1. Ag3CaGe in P4mm, lattice parameters set to CaPd3Ge values: HSE06 hybrid DFT computed band gap 0.0 eV
2. PbRhNb in F-43m: DFT-LDA formation energy -0.2 eV/atom
3. Cu2ZnSnS4 in P-42m: rev-vdW-DF2 volume 20 Å³/atom [lab value: Cu2ZnSnS4 (I-4): volume 20.02 Å³/atom (293 K, diffraction)]
4. Y2TeS in R3m: DFT-LDA lowest optical phonon at the zone centre (negative if imaginary) 132.2 cm⁻¹
5. PtCoGe in F-43m, lattice parameters set to RhPtGe values: r2SCAN+SOC density of states within about 0.2 eV of the Fermi level 0.789 states/eV per atom, largest spin moment on one atom 1.283 μB, largest orbital moment on one atom, in size 0.057 μB
6. BiLi2SbSe4 in P2/m: r2SCAN+D3(BJ) (remark: doubtful) mean electronic relative permittivity 11.67, long-wavelength refractive index (mean over directions) 3.416
7. Zn5CdS4Se2 in P3m1, pressure: 2 GPa: GGA-PBEsol static dielectric constant 9
8. La2PAs in R-3m: r2SCAN meta-GGA shear modulus (Hill average) 45.73 GPa, Young's modulus (Hill average) 113.4 GPa, elastic constant C11 130.1 GPa, elastic constant C12 38.53 GPa, elastic constant C13 49.29 GPa, elastic constant C33 119.5 GPa
9. InTiSc2O in P4/mmm: PBEsol+DMFT largest lasting moment of a d shell in the paramagnet 0.545 μB, largest instantaneous moment of a d shell 1.692 μB, mass enhancement of the quasiparticles 1.405
10. SnGa2ZnN4 in I-4: TM hole mass (harmonic mean over directions) 0.227 m_e
11. SbTe2Se3 in Pm: r2SCAN meta-GGA (remark: doubtful: the cell and its end members may not have kept one structure) energy of mixing from SbTe5 and SbSe5 in the P2/m structure -43.01 meV/atom
12. delafossite ScCuO2 in R-3m: r2SCAN meta-GGA shear modulus (Hill average) 46.83 GPa, Young's modulus (Hill average) 127.1 GPa, elastic constant C11 221.7 GPa, elastic constant C12 72.25 GPa, elastic constant C13 105.4 GPa
13. TaCo2B2 in I4/mmm: DFT-LDA computed band gap 0.0 eV
14. GaIn2Y2N5 in R-3m, -2.25% equibiaxial strain in (10-10): HSE06 hybrid DFT lowest optical phonon at the zone centre (negative if imaginary) 31.00 cm⁻¹
15. α-V2O5, [010], [100] shear strain component = +1.5%: r2SCAN meta-GGA (remark: doubtful: two programs disagree under PBEsol) shortest distance from V to its first shell of neighbours 1.573 Å
16. V2AlC MAX phase in P63/mmc, -0.5% biaxial strain in the (11-20) plane: HSE06 hybrid DFT (remark: without LO-TO splitting) highest zone-center phonon 722 cm-1
17. Zn5MgS2Te4 in Cm: r2SCAN meta-GGA electron effective mass 0.15 m_e
18. Al3Ni5 in Cmmm: OFR2 volume 11 Å³/atom
19. CoMoNbTi in F-43m: SCAN density of states within about 0.2 eV of the Fermi level 0.528 states/eV per atom, spin polarisation near the Fermi level 15.00 %, largest spin moment on one atom 1.302 μB
20. K2SrZn2S4 in C2/m: MACE-MPA-0 (machine-learned potential) shear modulus (Hill average) 11.85 GPa, Young's modulus (Hill average) 30.22 GPa, Poisson's ratio (Hill average) 0.275, longitudinal speed of sound in a polycrystal 3.583 km/s, transverse speed of sound in a polycrystal 1.995 km/s, elastic Debye temperature 222.3 K
21. InCuSe2 in R3m, lattice parameters set to CuInS2 values: GGA-PBEsol computed band gap 0.0 eV [lab value: unstrained InCuSe2 (chalcopyrite, I-42d): band gap 1.02 eV (300 K)]
22. AlGaZn3S6 in R3m: BEEF-vdW formation energy -0.8 eV/atom
23. Ca2ThTe4 in Cmmm: GGA-PBEsol volume 35 Å³/atom
24. Cr3VB2 in Fmm2, under uniaxial strain of +1.6% in the [001] direction: HISS (remark: without LO-TO splitting) highest zone-center phonon 734 cm-1